1. TaMo3 intermetallic (Fm-3m): PBEsol N(E) within ~0.4 eV of E_F 0.499 states/eV per atom
2. TaRhCuNi3 intermetallic (R3m): WC N(E) within ~0.4 eV of E_F 0.994 states/eV per atom
3. Ag4Au2InSn (P3m1), 2 + 2 superlattice: PBEsol N(E) within ~0.4 eV of E_F 0.310 states/eV per atom
4. Pd2AlGa intermetallic (P4/mmm), m/n superlattice, m = 1, n = 1: TM N(E) within ~0.4 eV of E_F 0.358 states/eV per atom
5. NiPt2PdSiGe (P3m1), m/n superlattice, m = 1, n = 1: PBEsol N(E) within ~0.4 eV of E_F 0.341 states/eV per atom
6. MgY3Al2 intermetallic (P4/mmm): WC N(E) within ~0.4 eV of E_F 0.636 states/eV per atom
7. NbMoWAl intermetallic (P4/mmm), m/n superlattice, m = 2, n = 2: r2SCAN+SOC N(E) within ~0.4 eV of E_F 0.744 states/eV per atom
8. C15 V2Ta: r2SCAN N(E) within ~0.4 eV of E_F 1.393 states/eV per atom, Voigt–Reuss–Hill shear modulus 33.79 GPa, Young's modulus (Voigt–Reuss–Hill average) 96.15 GPa, C11 267.2 GPa, C12 177.2 GPa, C44 27.85 GPa; vs experimental value: shear modulus = 47.8 GPa (10 K, resonant ultrasound spectroscopy); V2Ta (alloy, Im-3m): Young's modulus = 143.8 GPa (295 K, resonant ultrasound spectroscopy)
9. Sc2AuCd intermetallic (P4/mmm): AM05 N(E) within ~0.4 eV of E_F 0.929 states/eV per atom
10. HfZrTiAlN (Amm2), 1 + 1 superlattice: HSE06 N(E) within ~0.4 eV of E_F 0.387 states/eV per atom
11. lanthanum zinc cadmium silicide La2ZnCdSi2 (Imm2), m/n superlattice, m = 1, n = 1: PBEsol N(E) within ~0.4 eV of E_F 0.658 states/eV per atom
12. palladium selenide Pd3Se (Cmcm): LDA N(E) within ~0.4 eV of E_F 0.590 states/eV per atom
13. TaIr5 intermetallic (C2/m): OFR2 N(E) within ~0.4 eV of E_F 0.840 states/eV per atom
14. germanium arsenide (GeAs) (I4mm): HSE06 N(E) within ~0.4 eV of E_F 0.211 states/eV per atom
15. hafnium niobium silicide HfNbSi (Ima2): r2SCAN N(E) within ~0.4 eV of E_F 0.525 states/eV per atom
16. W2CoNi intermetallic (I4/mmm): HSE06 N(E) within ~0.4 eV of E_F 0.466 states/eV per atom, spin polarization P close to the Fermi level 22.16 %, maximum spin magnetic moment on a single atom 1.675 μ_B